{"formula": "GeSiSb2Cl2", "sg": "Pmm2", "xc": "optB86b-vdW", "density of states within about 0.2 eV of the Fermi level [states/eV per atom]": 0.387}
{"formula": "HgAlInO2Se2", "sg": "C2", "xc": "PBE+D4", "theoretical smallest direct gap [eV]": 1.177}
{"formula": "rock-salt lanthanum monotelluride", "xc": "r²SCAN+rVV10", "remark": "doubtful: it includes the strain energy of another functional's geometry", "energy of formation [eV per atom]": -1.85, "lab value": "formation enthalpy -279.2 kJ/mol (298 K, Knudsen effusion mass spectrometry)"}
{"formula": "ordered In0.5Ga0.5Sb", "sg": "P3m1", "case": "ε_biax = -2% in the (0001) plane", "xc": "CHGNet 0.3.0 (machine-learned potential)", "remark": "without LO-TO splitting", "top optical phonon [cm⁻¹]": 154}
{"formula": "palladinite (palladium(II) oxide)", "xc": "SevenNet-0 (machine-learned potential)", "volume [Å³ per atom]": 13.1, "lab value": "volume 12.23 Å³/atom (diffraction)"}
{"formula": "SnZnPCl", "case": "freestanding sheet", "xc": "DFT-r2SCAN", "remark": "doubtful", "ionization potential [eV]": 4.90}
{"formula": "molybdenum vanadium sulfide (MoV3S8)", "sg": "C2/m", "xc": "rev-vdW-DF2", "density of states within about 0.4 eV of the Fermi level [states/eV per atom]": 0.790}
{"formula": "zinc oxide", "case": "+1.5% [11-20]/[0001] shear strain", "xc": "PET-MAD-S 1.6 (machine-learned potential)", "energy relative to the unstrained cell [meV/atom]": 0.319, "shear stress [GPa]": 0.566}
{"formula": "tetrairon nitride", "sg": "Pm-3m", "xc": "DFT-r2SCAN", "density of states within about 0.2 eV of the Fermi level [states/eV per atom]": 0.564, "spin polarisation near the Fermi level [%]": -69.27, "largest spin moment on one atom [μB]": 3.056, "lab value": "ordered moment 2.01 μB (γ', for Fe, Fe(II) face-centre site, neutron or hyperfine field)"}
{"formula": "SnTiS2Se2", "case": "sheet", "xc": "DFT-PBE", "remark": "doubtful", "work function [eV]": 5.94}
{"formula": "lead metastannate", "sg": "I4/m", "xc": "DFT-PBEsol", "density [g/cm³]": 7.296, "mean distance to the nearest neighbour [Å]": 2.041, "lattice constant a [Å]": 13.20, "lattice constant c [Å]": 3.909, "shortest distance from Pb to another atom [Å]": 2.240, "lab value": "PbSnO3 (phase not stated): density 8.1 g/cm³"}
{"formula": "SnSi5", "sg": "Imm2", "case": "at 1.5 GPa", "xc": "BLYP", "lowest optical phonon at the zone centre (negative if imaginary) [cm⁻¹]": 97.06}